Compound, Space group, lab value, Theory, Result
GaTaO4, Pbcn, "GaTaO4 (P2/c): band gap = 4.61 eV (powder, diffuse reflectance)", DFT-r2SCAN, computed minimum direct band gap 3.62 eV; computed band gap with SOC 3.54 eV
Tl2FeCl2F2, C2/m, -, DFT-HSE06, computed minimum direct band gap 3.48 eV; computed band gap with SOC 3.23 eV
RbLaTiS4, P21/m, -, r2SCAN+rVV10, computed minimum direct band gap 2.51 eV
NiPa4O10, P-1, -, DFT-HSE06, computed minimum direct band gap 0.43 eV
CeClF3, C2/m, -, DFT-HSE06, computed minimum direct band gap 2.44 eV; computed band gap with SOC 2.36 eV
K2AlHF4, P4/mmm, -, DFT-HSE06, computed minimum direct band gap 8.05 eV; computed band gap with SOC 7.43 eV
Na2MgThS4, P2/m, -, DFT-HSE06, computed minimum direct band gap 3.17 eV; computed band gap with SOC 3.13 eV; computed minimum direct band gap with spin-orbit coupling 3.16 eV
SrSbF5, Pbcm, -, GW (G0W0@r2SCAN), computed minimum direct band gap 8.37 eV; renormalisation factor Z at the valence-band maximum 0.82; quasiparticle residue at the bottom of the conduction band 0.87; computed band gap with SOC 8.05 eV; computed minimum direct band gap with spin-orbit coupling 8.32 eV
Rb2CdHf3O8, R3m, -, DFT-HSE06, computed minimum direct band gap 5.11 eV; computed band gap with SOC 4.79 eV; computed minimum direct band gap with spin-orbit coupling 5.10 eV
KLiCdS2, P3m1, -, DFT-r2SCAN, computed minimum direct band gap 2.13 eV
GaNbO4, I41md, -, DFT-HSE06, computed minimum direct band gap 3.45 eV; computed band gap with SOC 3.44 eV
TlPuTeO6, C2/m, -, DFT-HSE06, computed minimum direct band gap 2.29 eV
NiTaO4, I41md, -, DFT-HSE06, computed minimum direct band gap 2.10 eV; computed band gap with SOC 2.07 eV
SrHfSi2O7, P21/c, -, DFT-HSE06, computed minimum direct band gap 6.85 eV; computed band gap with SOC 6.85 eV; computed minimum direct band gap with spin-orbit coupling 6.85 eV
CeHg2Co3F12, C2/m, -, DFT-HSE06, computed minimum direct band gap 1.40 eV; computed band gap with SOC 1.30 eV
SrEuBr2F2, P4mm, -, DFT-HSE06, computed minimum direct band gap 3.44 eV
KHgBrF2, P21/m, -, DFT-HSE06, computed minimum direct band gap 3.73 eV; computed band gap with SOC 3.63 eV; computed minimum direct band gap with spin-orbit coupling 3.67 eV
Cd5(BO3)3Cl, Cm, -, DFT-HSE06, computed minimum direct band gap 3.63 eV; computed band gap with SOC 3.51 eV
Ag2PdPt3S8, P2/m, -, DFT-HSE06, computed minimum direct band gap 1.05 eV; computed band gap with SOC 0.76 eV; computed minimum direct band gap with spin-orbit coupling 0.99 eV
Ba2HCl2F, P4/nmm, -, DFT-HSE06, computed minimum direct band gap 5.01 eV; computed band gap with SOC 4.86 eV
K2Cu2PaSe4, C2/m, -, DFT-HSE06, computed minimum direct band gap 1.64 eV
beta-OsP4, P-1, "band gap = 0.6 eV (h, triclinic, powder, 450 to 500 K, thermal gap, twice the resistivity activation energy, resistivity vs temperature)", DFT-HSE06, computed minimum direct band gap 2.22 eV; computed band gap with SOC 1.99 eV; computed minimum direct band gap with spin-orbit coupling 2.10 eV
Li10N3At, P-6m2, -, DFT-HSE06, computed minimum direct band gap 2.61 eV; computed band gap with SOC 2.36 eV; computed minimum direct band gap with spin-orbit coupling 2.42 eV
Ba2TeBr2, P-3m1, -, r2SCAN+rVV10, computed minimum direct band gap 3.36 eV; computed band gap with SOC 2.99 eV